Computed values

Measurements on Ba2BiNbO6 (double perovskite, R-3) find a band gap of 2.8 eV (film, 300 K, UV-vis-NIR absorption).
Q: What does r2SCAN+D3(BJ)-ATM give for Ba2BiNbO6 (space group P4/mmm) (at 7.5 GPa)?
A: The computed band gap Eg is 0.00 eV.

Q: What does PBEsol give for a sheet of BiSbTe3 (-0.5% biaxial strain in its plane)?
A: The computed band gap Eg is 0.77 eV.

Task: estimate the LDA result for Na2PtCl6 (space group Fm-3m).
Answer: computed band gap Eg 1.47 eV

Q: What does PBEsol give for MoVSn2Se8 (space group P2/m)?
A: The computed band gap Eg is 0.00 eV.

Q: What does GW (G0W0 from PBE) give for cubic RbPbBr3 (space group Pm-3m)?
A: The computed band gap Eg is 2.56 eV.

Q: What does PBEsol give for KMgSb (space group P4/nmm)?
A: The computed band gap Eg is 1.30 eV.

Task: estimate the HSE06@PBE result for LiBeAs (space group P4/nmm).
Answer: computed band gap Eg 1.66 eV

Task: estimate the r2SCAN result for LiCr3O8 (space group Pnnm) ([001] axis strained uniaxially by -1%) (remark: not the ground state).
Answer: computed band gap Eg 1.30 eV

Q: What does rev-vdW-DF2 give for Zn2SSe (space group P3m1)?
A: The computed band gap Eg is 1.35 eV.

In the lab, unstrained Ga0.5In0.5P (alloy, F-43m) shows a band gap of 1.98 eV.
Q: What does HSE06@PBE give for InGaP2 (space group P3m1) (uniaxial [0001] strain of +2%, laterally clamped)?
A: The computed band gap Eg is 1.33 eV.

Task: estimate the PBE+D3(BJ) result for In2GeSiO7 (space group Cm).
Answer: computed band gap Eg 2.57 eV

In the lab, unstrained SiO2 (α-quartz, P3121) shows a band gap of 8.9 eV.
Q: What does GW (G0W0 from PBE) give for alpha-quartz SiO2 (space group P3_221) (under biaxial strain of +2.4% in the (0001) plane)?
A: The computed band gap Eg is 8.73 eV.

Experiment gives LiCl (Fm-3m) a band gap of 9.4 eV.
Task: estimate the PBE0 result for rock-salt LiCl (space group Fm-3m).
Answer: computed band gap Eg 8.37 eV

Task: estimate the r2SCAN result for Al2PAs (space group P3m1) (under biaxial strain of +2% in the (0001) plane).
Answer: computed band gap Eg 1.73 eV

Q: What does HSE06 give for a nanosheet of CdO (strained +2.4% along both in-plane axes)?
A: The computed band gap Eg is 0.85 eV.

Q: What does HSE06@PBE give for Ge2SiN4 (space group P2_1/m)?
A: The computed band gap Eg is 4.42 eV.

Task: estimate the HSE06 result for HfZrTi2O8 (space group P422) (uniaxial [110] strain of -4.5%, laterally clamped).
Answer: computed band gap Eg 4.64 eV

Q: What does HSE06 give for cubic SrF2 (space group Fm-3m) (under biaxial strain of +1.5% in the (001) plane)?
A: The computed band gap Eg is 8.61 eV.

Task: estimate the r2SCAN result for RbGeBr2I (space group P4/mmm) (2 GPa).
Answer: computed band gap Eg 0.00 eV

When CaCd2P2 (P-3m1) at ambient pressure is measured, the band gap is 1.58 eV (powder, photoluminescence).
Task: estimate the r2SCAN result for CaCd2P2 (space group P-3m1) (6 GPa).
Answer: computed band gap Eg 1.52 eV

Task: estimate the PBE result for CoAu2Cu (space group C2/m) (6 GPa).
Answer: computed band gap Eg 0.00 eV

When unstrained HfO2 (phase not stated) is measured, the band gap is 5.8 eV.
Q: What does PBE give for HfO2 (space group P42/mnm) (on the lattice of TiO2)?
A: The computed band gap Eg is 4.34 eV.

Q: What does PBE0@PBE give for CSi2N4 (space group P2_1/m)?
A: The computed band gap Eg is 4.35 eV.

In experiments on PbSe (phase not stated), the band gap is 0.27 eV (300 K, direct, at L point).
Q: What does HSEsol give for PbSe (space group Cmcm)?
A: The computed band gap Eg is 1.33 eV.